Simulation summary

Calculations on C1 Ge1 Si2 (space group P-4m2, no. 115) (+1% uniaxial strain parallel to [110]) with LAK yield an E(ε) − E(0) of 0.913 meV/atom and a σ (uniaxial, tension positive) of 2.007 GPa.
Calculations on ordered Ba0.5Sr0.5TiO3 (space group Fm-3m, no. 225) (+3.38% [001]/[110] shear strain) with TASK yield a computed energy band gap of 2.4 eV. In experiments on Ba0.5Sr0.5TiO3 (alloy, Pm-3m), the optical gap is 3.05 eV (film, spin-coated at 5500 rpm on Si, annealed at 850 C, Tauc plot from reflectance).
Calculations on an isolated sheet of Ba1 Ge1 O2 with WC (remark: doubtful: the pseudopotential, basis or grid may have caused an error) yield a computed lowest direct bandgap of 2.692 eV.
With GFN1-xTB (tight binding), we obtain for ordered Ga0.4Al0.6P0.8As0.2 (space group R3m, no. 160) an elastic stiffness coefficient c44 of 32.10 GPa, a Poisson's ratio νH in the Hill approximation of 0.269, a Vickers hardness (empirical model) of 5.483 GPa, a longitudinal wave velocity of the polycrystalline aggregate of 6.011 km/s, a polycrystalline shear wave velocity of 3.380 km/s and a θD from elastic constants of 400.2 K.
Calculations on the Ni-Zn compound Ni4Zn (space group R-3m, no. 166) (-0.8% uniaxial strain parallel to [0001]) with MACE-MPA-0 (machine-learned potential) yield an atomic volume of 11 Å³ per atom.
Calculations on K2Co3TiF12 (space group R-3m) with DFT-r2SCAN yield a largest local spin magnetic moment μ_spin of 2.770 μ_B.
With EAM (force field), we obtain for the Pt-Cu-Al compound PtCu5Al2 (space group R-3m, no. 166) an atomic volume of 13 Å³ per atom.
Calculations on Eu5Mn2C6 (space group R-3m) with PBE+U yield a ΔEf of 0.5 eV per atom.
Calculations on wurtzite GaAs (space group P63mc) (-1.5% biaxial strain in the (0001) plane) with RPBE (remark: without LO-TO splitting) yield a highest optical phonon frequency at Γ of 256 cm⁻¹. As measured, GaAs (P63mc) has a highest zone-centre phonon of 267 cm⁻¹ (nanostructure, Raman scattering at room temperature).
Calculations on LaYAl2O6 (lanthanum yttrium aluminum oxide) (space group P-3m1, no. 164) (cell parameters taken from LaYSc2O6) with DFT-PBE yield a CBM effective mass of 0.37 m0.
With SevenNet-l3i5+D3(BJ) (machine-learned potential), we obtain for ordered Hf0.2Zr0.8O2 (space group I4/mmm, no. 139) an atomic volume of 11 Å³ per atom.
Calculations on Pb2SiC (space group P-6m2) with r2SCAN+rVV10 yield a DOS within ~0.2 eV of EF of 0.678 states/eV per atom and an average electron speed at the Fermi level of 4.077 10⁵ m/s.
With DFT-PBEsol, we obtain for the Co-Pd-Mn compound Co2Pd2Mn (space group R3m, no. 160) (+2.4% biaxial strain parallel to (0001)) a computed energy band gap of 0.0 eV.
Calculations on WMo2N3 (tungsten molybdenum nitride) (space group P-3m1, no. 164) (-0.8% biaxial strain parallel to (0001)) with DFT-PBEsol yield an atomic volume of 10 Å³ per atom.
With DFT-HSE06, we obtain for As1 I1 Mg2 (space group R3m, no. 160) a computed energy band gap of 1.5 eV.
With DFT-PBE, we obtain for W (space group Im-3m) an atomic volume of 16 Å³ per atom. Experiment gives it a volume of 15.85 Å³/atom (298 K, diffraction).
Calculations on BiScAl2O6 (bismuth scandium aluminum oxide) (space group R3, no. 146) with PET-OMat-S (machine-learned potential) yield an atomic volume of 11 Å³ per atom.
With DFT-PBEsol, we obtain for ordered InGa0.5Al0.5O3 (space group Cm, no. 8) (-2% biaxial strain parallel to (001)) a d_max from In to its first coordination shell of 2.351 Å and a relative change in the (001) interplanar spacing of 1.875 %.
Calculations on ordered ZnS0.5Te0.5 (space group R3m, no. 160) with RPBE yield a frequency of the lowest Γ-point optical mode (negative values denote imaginary frequencies) of 61.96 cm⁻¹.
Calculations on ordered Sc0.75In0.25N (space group C2/m, no. 12) with DFT-r2SCAN yield a ΔEf of -1.6 eV per atom.
With DFT-PBE, we obtain for ordered Ge0.75Si0.25 (space group R-3m, no. 166) (+0.5% biaxial strain parallel to (0001)) a lattice parameter a of 4.037 Å, a c-axis lattice parameter of 39.25 Å, a ρ of 4.424 g/cm3, a mean nearest-neighbour (NN) spacing of 2.444 Å, a shortest bond length from Si to its first coordination sphere of 2.365 Å and a d_max from Si to its first coordination shell of 2.458 Å.
Calculations on boron antimonide (space group F-43m, no. 216) with DFT-r2SCAN yield a static dielectric constant κ of 11.
With DFT-PBEsol, we obtain for TlNaTiF6 (thallium sodium titanium fluoride) (space group F-43m, no. 216) (remark: doubtful: it includes the strain energy of another functional's geometry) a ΔEf of -3.0 eV per atom.
Calculations on the Fe-Mn compound FeMn (space group Pm-3m, no. 221) (external pressure of 10 GPa) with PET-OMat-S (machine-learned potential) (remark: without LO-TO splitting) yield a highest optical phonon frequency at Γ of 288 cm⁻¹.
With DFT-HSE06, we obtain for Nd2NiO4 (neodymium nickel oxide) (space group Fmmm, no. 69) (external pressure of 10 GPa) a net spin moment of 0.0 μ_B/atom.
Calculations on Ba2TiSnO6 (barium titanium tin oxide) (space group P4/mmm, no. 123) (+1% biaxial strain parallel to (001)) with AM05 yield an atomic volume of 14 Å³ per atom.
Calculations on ScGaO3 (space group R32) with DFT-PBEsol yield a static dielectric constant κ of 19.
With HSE06@PBE, we obtain for Cd2 S1 Se2 Zn1 (space group Cm, no. 8) (-2% biaxial strain parallel to (100)) (remark: doubtful: the k-mesh, or the interpolation on it, may be too coarse) a computed lowest direct bandgap of 1.614 eV.
With PBE0@PBE, we obtain for BaAl2B2O7 (space group R32) a computed lowest direct bandgap of 7.251 eV. Experiment gives BaAl2B2O7 (R32) an optical gap of 6.19 eV.
Calculations on epsilon-dititanium nitride (space group P42/mnm, no. 136) (+0.5% biaxial strain parallel to (001)) with GFN1-xTB (tight binding) yield an E(ε) − E(0) of 0.743 meV/atom and a direction-averaged in-plane stress σip (positive for tension) of 1.343 GPa.
Calculations on ordered Zr0.5Ti0.5O2 (space group P21/c, no. 14) with DFT (LDA) yield a computed lowest direct bandgap of 2.086 eV. Experiment gives Zr0.5Ti0.5O2 (alloy, Pbcn) a band gap of 3.65 eV (diffuse reflectance at room temperature).
Calculations on Na2FeO3 (sodium iron oxide) (space group Cmc21, no. 36) (+0.5% biaxial strain parallel to (001)) with PW91 yield a largest local spin magnetic moment μ_spin of 2.654 μ_B.